Sc3Mg3RhPd2 in P-62m | a learned potential, harmonic, on a structure that the potential relaxed and DFT didn't | lowest optical phonon at Γ (negative if imaginary) by a learned potential: 88 cm⁻¹ | highest phonon at Γ without the LO shift by a learned potential: 329 cm⁻¹ | lowest phonon among the waves that double the cell (negative if imaginary) by a learned potential: 25 cm⁻¹ | most imaginary phonon (negative, or 0 if there is none) by a learned potential: 0 cm⁻¹ | top of the phonon spectrum by a learned potential: 329 cm⁻¹ | mean phonon frequency by a learned potential: 171 cm⁻¹
BaNbO2N in P4mm | a learned potential, harmonic, on a structure that the potential relaxed and DFT didn't | lowest optical phonon at Γ (negative if imaginary) by a learned potential: 140 cm⁻¹ | highest phonon at Γ without the LO shift by a learned potential: 786 cm⁻¹ | lowest phonon among the waves that double the cell (negative if imaginary) by a learned potential: 82 cm⁻¹ | most imaginary phonon (negative, or 0 if there is none) by a learned potential: 0 cm⁻¹ | top of the phonon spectrum by a learned potential: 950 cm⁻¹ | mean phonon frequency by a learned potential: 326 cm⁻¹
NH4OF5 in C2 | a learned potential, harmonic, on a structure that the potential relaxed and DFT didn't | lowest optical phonon at Γ (negative if imaginary) by a learned potential: 64 cm⁻¹ | highest phonon at Γ without the LO shift by a learned potential: 3521 cm⁻¹ | lowest phonon among the waves that double the cell (negative if imaginary) by a learned potential: 26 cm⁻¹ | most imaginary phonon (negative, or 0 if there is none) by a learned potential: 0 cm⁻¹ | top of the phonon spectrum by a learned potential: 3547 cm⁻¹ | mean phonon frequency by a learned potential: 792 cm⁻¹
NiAs-type titanium arsenide in P63/mmc | PET-MAD, harmonic (on a structure that the potential relaxed and DFT didn't) | lowest optical phonon at Γ (negative if imaginary) by a learned potential: 187 cm⁻¹ | highest phonon at Γ without the LO shift by a learned potential: 266 cm⁻¹ | lowest phonon among the waves that double the cell (negative if imaginary) by a learned potential: 107 cm⁻¹ | most imaginary phonon (negative, or 0 if there is none) by a learned potential: 0 cm⁻¹ | top of the phonon spectrum by a learned potential: 271 cm⁻¹ | mean phonon frequency by a learned potential: 191 cm⁻¹
K3LiS2O8 in P-3m1, element: Li | a learned potential, harmonic, on a structure that the potential relaxed and DFT didn't | lowest optical phonon at Γ (negative if imaginary) by a learned potential: 50 cm⁻¹ | highest phonon at Γ without the LO shift by a learned potential: 1235 cm⁻¹ | lowest phonon among the waves that double the cell (negative if imaginary) by a learned potential: -27 cm⁻¹ | most imaginary phonon (negative, or 0 if there is none) by a learned potential: -27 cm⁻¹ | top of the phonon spectrum by a learned potential: 1267 cm⁻¹
YPd3Be2 in P6/mmm, element: Be | a learned potential, harmonic, on a structure that the potential relaxed and DFT didn't | lowest optical phonon at Γ (negative if imaginary) by a learned potential: 71 cm⁻¹ | highest phonon at Γ without the LO shift by a learned potential: 569 cm⁻¹ | lowest phonon among the waves that double the cell (negative if imaginary) by a learned potential: -45 cm⁻¹ | most imaginary phonon (negative, or 0 if there is none) by a learned potential: -45 cm⁻¹ | top of the phonon spectrum by a learned potential: 605 cm⁻¹
LuPt2Ga2 in I4/mmm | PET-MAD, harmonic, on a structure that the potential relaxed and DFT didn't | lowest optical phonon at Γ (negative if imaginary) by a learned potential: 84 cm⁻¹ | highest phonon at Γ without the LO shift by a learned potential: 214 cm⁻¹ | lowest phonon among the waves that double the cell (negative if imaginary) by a learned potential: 21 cm⁻¹ | most imaginary phonon (negative, or 0 if there is none) by a learned potential: 0 cm⁻¹ | top of the phonon spectrum by a learned potential: 242 cm⁻¹ | mean phonon frequency by a learned potential: 119 cm⁻¹
NaRh2As2 in I4/mmm, element: Na | PET-MAD, harmonic, on a structure that the potential relaxed and DFT didn't | lowest optical phonon at Γ (negative if imaginary) by a learned potential: 108 cm⁻¹ | highest phonon at Γ without the LO shift by a learned potential: 254 cm⁻¹ | lowest phonon among the waves that double the cell (negative if imaginary) by a learned potential: 13 cm⁻¹ | most imaginary phonon (negative, or 0 if there is none) by a learned potential: 0 cm⁻¹ | top of the phonon spectrum by a learned potential: 263 cm⁻¹ | mean phonon frequency by a learned potential: 156 cm⁻¹
ThPt4Pb in F-43m | PET-MAD, harmonic (on a structure that the potential relaxed and DFT didn't) | lowest optical phonon at Γ (negative if imaginary) by a learned potential: -39 cm⁻¹ | highest phonon at Γ without the LO shift by a learned potential: 215 cm⁻¹ | lowest phonon among the waves that double the cell (negative if imaginary) by a learned potential: -39 cm⁻¹ | most imaginary phonon (negative, or 0 if there is none) by a learned potential: -39 cm⁻¹ | top of the phonon spectrum by a learned potential: 215 cm⁻¹
CaMg2In in Fm-3m | a learned potential, harmonic, on a structure that the potential relaxed and DFT didn't | lowest optical phonon at Γ (negative if imaginary) by a learned potential: 107 cm⁻¹ | highest phonon at Γ without the LO shift by a learned potential: 237 cm⁻¹ | lowest phonon among the waves that double the cell (negative if imaginary) by a learned potential: -6 cm⁻¹ | top of the phonon spectrum by a learned potential: 249 cm⁻¹
TiCrH3 in P4/nmm, element: H | a learned potential, harmonic, on a structure that the potential relaxed and DFT didn't | lowest optical phonon at Γ (negative if imaginary) by a learned potential: 155 cm⁻¹ | highest phonon at Γ without the LO shift by a learned potential: 1422 cm⁻¹ | lowest phonon among the waves that double the cell (negative if imaginary) by a learned potential: 75 cm⁻¹ | most imaginary phonon (negative, or 0 if there is none) by a learned potential: 0 cm⁻¹ | top of the phonon spectrum by a learned potential: 1443 cm⁻¹ | mean phonon frequency by a learned potential: 873 cm⁻¹
Ag2TaVO6 in Pc | a learned potential, harmonic, on a structure that the potential relaxed and DFT didn't | lowest optical phonon at Γ (negative if imaginary) by a learned potential: 44 cm⁻¹ | highest phonon at Γ without the LO shift by a learned potential: 921 cm⁻¹ | lowest phonon among the waves that double the cell (negative if imaginary) by a learned potential: 36 cm⁻¹ | most imaginary phonon (negative, or 0 if there is none) by a learned potential: 0 cm⁻¹ | top of the phonon spectrum by a learned potential: 921 cm⁻¹ | mean phonon frequency by a learned potential: 321 cm⁻¹
FeSbS in P21/c, element: Sb | a learned potential, harmonic, on a structure that the potential relaxed and DFT didn't | lowest optical phonon at Γ (negative if imaginary) by a learned potential: 107 cm⁻¹ | highest phonon at Γ without the LO shift by a learned potential: 419 cm⁻¹ | lowest phonon among the waves that double the cell (negative if imaginary) by a learned potential: 82 cm⁻¹ | most imaginary phonon (negative, or 0 if there is none) by a learned potential: 0 cm⁻¹ | top of the phonon spectrum by a learned potential: 435 cm⁻¹ | mean phonon frequency by a learned potential: 250 cm⁻¹
lead sulfide in P213 | a learned potential, harmonic, on a structure that the potential relaxed and DFT didn't | lowest optical phonon at Γ (negative if imaginary) by a learned potential: 8 cm⁻¹ | highest phonon at Γ without the LO shift by a learned potential: 263 cm⁻¹ | lowest phonon among the waves that double the cell (negative if imaginary) by a learned potential: 10 cm⁻¹ | most imaginary phonon (negative, or 0 if there is none) by a learned potential: 0 cm⁻¹ | top of the phonon spectrum by a learned potential: 265 cm⁻¹ | mean phonon frequency by a learned potential: 128 cm⁻¹; vs measured: PbS (Fm-3m): highest zone-centre phonon = 65 cm⁻¹ (at 300 K)
CsMgH3 in Pm-3m | a learned potential, harmonic, on a structure that the potential relaxed and DFT didn't | lowest optical phonon at Γ (negative if imaginary) by a learned potential: 173 cm⁻¹ | highest phonon at Γ without the LO shift by a learned potential: 950 cm⁻¹ | lowest phonon among the waves that double the cell (negative if imaginary) by a learned potential: 77 cm⁻¹ | most imaginary phonon (negative, or 0 if there is none) by a learned potential: 0 cm⁻¹ | top of the phonon spectrum by a learned potential: 1178 cm⁻¹ | mean phonon frequency by a learned potential: 546 cm⁻¹
Hf3Ir in I-42m | a learned potential, harmonic, on a structure that the potential relaxed and DFT didn't | lowest optical phonon at Γ (negative if imaginary) by a learned potential: 47 cm⁻¹ | highest phonon at Γ without the LO shift by a learned potential: 153 cm⁻¹ | lowest phonon among the waves that double the cell (negative if imaginary) by a learned potential: 12 cm⁻¹ | most imaginary phonon (negative, or 0 if there is none) by a learned potential: 0 cm⁻¹ | top of the phonon spectrum by a learned potential: 159 cm⁻¹ | mean phonon frequency by a learned potential: 105 cm⁻¹